Simulation summary

Q: What does r2SCAN give for Cu7Ge (No. 225)?
A: The bulk resistivity at room temperature is 6.3 μΩ·cm.

Task: estimate the r2SCAN result for BaSe2S (No. 113) (-3% [100] uniaxial strain).
Answer: calculated smallest direct gap 1.223 eV

Task: estimate the PET-MAD-S 1.6 (machine-learned potential) result for CaSn2 (P-3m1).
Answer: V/N 30.0 A^3/atom

Q: What does r2SCAN+SOC give for Pd2AuSn2 (No. 12)?
A: The DOS near EF (about ±0.4 eV) is 0.299 states/eV per atom.

Task: estimate the HSE06 result for Ge2Si (I4/mcm).
Answer: DOS near EF (about ±0.2 eV) 0.365 states/eV per atom

Q: What does BLYP give for ordered GaP0.8Sb0.2 (No. 44)?
A: The V/N is 23.7 A^3/atom.

Q: What does HSE06 give for Mg3GeS4 (No. 121) (in the Mg3GeSe4 lattice)?
A: The calculated smallest direct gap is 3.010 eV.

Task: estimate the r2SCAN+SOC result for YFe2GeSi (No. 107) (biaxially strained by +0.75% in the (001) plane) (remark: doubtful: the cells may be in different spin or electronic states, so their differences needn't come from the stated change).
Answer: maximum spin magnetic moment on a single atom 0.830 μ_B and magnitude of the largest atomic orbital magnetic moment 0.015 μ_B

Q: What does PET-MAD-S 1.6 (machine-learned potential) give for Li4RaSb2 (R-3m)?
A: The Hill-averaged shear modulus GH is 19.62 GPa, the Young's modulus (Voigt–Reuss–Hill average) is 47.61 GPa, the elastic stiffness c11 is 62.35 GPa, the elastic stiffness c12 is 10.32 GPa, the elastic stiffness c13 is 10.46 GPa and the elastic stiffness c33 is 61.69 GPa.

Experiment gives BeTe (F-43m) a cohesive energy of 661 kJ/mol (heats of formation).
Task: estimate the AFQMC result for BeTe (No. 164).
Answer: energy of cohesion 3.363 eV/atom

Q: What does LDA (VWN) give for Ru3Rh2Ag (No. 156)?
A: The DOS near EF (about ±0.2 eV) is 1.093 states/eV per atom.

Task: estimate the r2SCAN+D3(BJ) result for Li2InYSe4 (No. 10).
Answer: calculated energy gap 1.03 eV

Task: estimate the HSE06 result for CdY3C (No. 221).
Answer: DOS near EF (about ±0.2 eV) 1.097 states/eV per atom

Q: What does r2SCAN+rVV10 give for ZnN2 (No. 12) (in the HgN2 lattice)?
A: The calculated energy gap is 0.00 eV.

Q: What does MACE-MPA-0 (machine-learned potential) give for ZrTiAgIn (P4mm) (remark: without LO-TO splitting)?
A: The ω_max(Γ) is 204 cm⁻¹.

Task: estimate the HSE06 result for Ti2Nb4C3 (P-3m1).
Answer: DOS near EF (about ±0.2 eV) 0.630 states/eV per atom

Q: What does GFN1-xTB (tight binding) give for ordered PbS0.25Se0.5Te0.25 (No. 10) (biaxially strained by +1.6% in the (001) plane)?
A: The lowest zone-centre optic mode frequency (negative when imaginary) is -91.90 cm⁻¹.

Q: What does HSE06 give for ordered ZnS0.5Se0.5 (No. 115) (at 1.5 GPa)?
A: The volume strain εV is -2.079 %.

Q: What does PET-OMat-S (machine-learned potential) give for CsNaAsH (No. 156)?
A: The bulk modulus is 12 GPa.

Task: estimate the PBEsol result for Ba2BiNbO6 (No. 12).
Answer: lowest zone-centre optic mode frequency (negative when imaginary) 61.34 cm⁻¹, direction-averaged optical dielectric constant 6.061 and mean long-wavelength refractive index 2.462

Q: What does HISS+SOC give for Na2Au2SnPbO4 (C2) (on the lattice of Ag2Au2SnPbO4)?
A: The calculated energy gap is 2.02 eV.

Task: estimate the TPSS result for AgIrS2 (R-3m).
Answer: calculated smallest direct gap 1.135 eV

Q: What does LDA+SOC give for TeSe2 (No. 166) (+3% (0001) biaxial strain, out-of-plane dimension fixed)?
A: The calculated energy gap is 0.00 eV.

Measurements on WMnO4 (P2/c) find an ordered moment of 4.6 μB (for Mn, at a low temperature, by neutron powder diffraction, on a polycrystal).
Task: estimate the r2SCAN result for WMnO4 (No. 65).
Answer: DOS near EF (about ±0.4 eV) 0.275 states/eV per atom, max. Γ phonon freq. (computed cell) 784.1 cm⁻¹ and maximum spin magnetic moment on a single atom 4.015 μ_B